Calculated properties

Crystal & Symmetry & Case & Theory & Remark & Result & experiment \\
\hline
CuPt-ordered InAs$_{0.5}$Sb$_{0.5}$(11-20) surface & R3m & 4.5 Å slab & PBEsol & - & electron affinity (EA) 3.71 eV & - \\
oP10-CrB$_{4}$(010) surface & - & 8.2 Å slab & r²SCAN & - & surface formation energy 4.23 J m-2 & - \\
Si$_{3}$C & P-4m2 & C$_{Si}^{×}$ (next to 2 C), 32-atom simulation cell, +1.2% equibiaxial strain parallel to (001) & AM05 & - & DOS near E$_{F}$ (about ±0.4 eV) 0.137 states/eV per atom & - \\
SrSO3 & P21/m & (010) surface, 10.5 Å film & r²SCAN & - & surface formation energy 0.65 J m-2 & - \\
SnSi$_{4}$C$_{3}$Ge$_{2}$ & P3m1 & V$_{Ge}^{×}$ (3-fold site), relative to the pure elements, supercell of 30 atoms & PBE & doubtful: it includes the strain energy of another functional's geometry & defect formation enthalpy ΔH$_{f}$ -1.48 eV & - \\
CoTa$_{2}$(101) surface & I4/mcm & 5.8 Å slab & EAM (force field) & - & surface formation energy 2.29 J m-2 & - \\
Al$_{3}$GaPAs$_{3}$ & Amm2 & - & PBE0 & - & theoretical bandgap energy 2.71 eV & - \\
guanajuatite (Bi$_{2}$Se$_{3}$) & - & - & PET-OMAD-S (machine-learned potential) & - & atomic volume 27.5 Å³ per atom & volume = 28.11 Å³/atom (diffraction) \\
In2SeS & Pmn21 & - & PBE & without LO-TO splitting & highest Γ-point phonon frequency 295 cm^-1 & - \\
TlCsBr$_{3}$ & Pm-3m & - & LDA & - & atomic volume 36.2 Å³ per atom & - \\
RuNi(110) surface & P4/mmm & 5.4 Å slab & vdW-DF-cx & - & theoretical bandgap energy 0.00 eV & - \\
Co2NiSi6 & I4/mmm & (100) surface, 3.8 Å film & PBE & - & work function Φ 4.71 eV & - \\
ordered GaP$_{0.6}$As$_{0.4}$(11-20) surface & R3m & 7.9 Å slab & PBE & - & VBM depth below vacuum 5.20 eV & - \\
MoPBr & R3m & 2D form, 4-layer-thick film & PBE+D3(BJ) & - & cleaving energy 1.14 J m-2 & - \\
SnTiSi$_{2}$S$_{8}$ & P-42m & - & PET-MAD-S 1.6+D3(BJ) (machine-learned potential) & - & alloy formation enthalpy from the P-4m2 parent compounds SnSiS$_{4}$ and TiSiS$_{4}$ -4.777 meV per atom & - \\
B2 IrLu & - & - & LAK & doubtful & DOS near E$_{F}$ (about ±0.4 eV) 0.261 states/eV per atom & - \\
Sc2ZnGeO6 & R3 & F substituting for O (4-fold site), 4.17% F & PBE & - & total magnetic moment per cell 1 μ_B; largest atomic spin magnetic moment 0.135 μ_B & - \\
NiPt & R-3m & - & PBE & - & DOS near E$_{F}$ (about ±0.2 eV) 1.421 states/eV per atom; mean Fermi velocity ⟨v$_{F}$⟩ 3.398 10⁵ m/s; electron spin polarization in an energy window around E$_{F}$ -67.87 %; largest atomic spin magnetic moment 0.803 μ_B & Ni0.5Pt0.5 (alloy, Fm-3m): ordered moment = 0.28 μB (for Ni, magnetic diffuse neutron scattering) \\
TaNbFe4Al2 & R-3m & (11-20) surface, 8.4 Å film & PBEsol & doubtful & work function Φ 4.63 eV & - \\
Ga4SeS3 & Cm & sheet, 2 layers & r²SCAN+rVV10 & doubtful & electron affinity (EA) 3.77 eV & - \\
Bi$_{2}$Te$_{3}$ & R-3m & 2D form, 3-layer-thick film & PBE0@PBE & - & theoretical E$_{g}$ (direct) 1.186 eV & bulk Bi2Te3 (R-3m): smallest direct gap = 0.18 eV \\
rock-salt SrO & Fm-3m & - & PW91 & - & directionally averaged hole effective mass (harmonic mean) 0.900 m0 & - \\
AlGaNAs & P3m1 & Ga$_{Al}^{×}$ (site 1 of 3), 36-site supercell & optB88-vdW & - & DOS near E$_{F}$ (about ±0.4 eV) 0.165 states/eV per atom & - \\
BiBr$_{3}$ & C2/m & - & PBE+D3(BJ) & - & bulk modulus B$_{0}$ 11 GPa & - \\
MoWTe$_{3}$S & - & 2D form & HSEsol & - & theoretical bandgap energy 0.00 eV & - \\
CoFeB$_{2}$(010) surface & Amm2 & 7.2 Å slab & PBE & - & DOS near E$_{F}$ (about ±0.2 eV) 0.896 states/eV per atom; electron spin polarization in an energy window around E$_{F}$ -50.16 %; largest atomic spin magnetic moment 2.139 μ_B & - \\
Ni$_{2}$FeMn & Pmmm & - & LDA & not the ground state; doubtful: it includes the strain energy of another functional's geometry & ΔE$_{f}$ 0.03 eV atom⁻¹ & - \\
VZrP(100) surface & Pnma & 13.1 Å slab & PBEsol & - & DOS near E$_{F}$ (about ±0.2 eV) 0.644 states/eV per atom & - \\
SnGe & P63mc & P substituting for Ge, 1 in 24 & PBE & - & a 4.393 Å; unit cell dimension c 7.175 Å; average distance from the dopant site to its 4 nearest neighbors 2.666 Å; per-atom volume change ΔV/V$_{0}$ -0.019 % & - \\
Be$_{6}$TeS$_{5}$ & Cm & - & PBEsol & doubtful & directionally averaged hole effective mass (harmonic mean) 0.435 m0 & - \\
CsInI2 (10-10) surface & P-3m1 & 13.4 Å slab & r²SCAN & - & VBM depth below vacuum 5.32 eV & - \\
MoWSe$_{2}$Te$_{2}$ & Cm & 2D form, 2-layer-thick film & rev-vdW-DF2 & - & VBM depth below vacuum 5.09 eV & - \\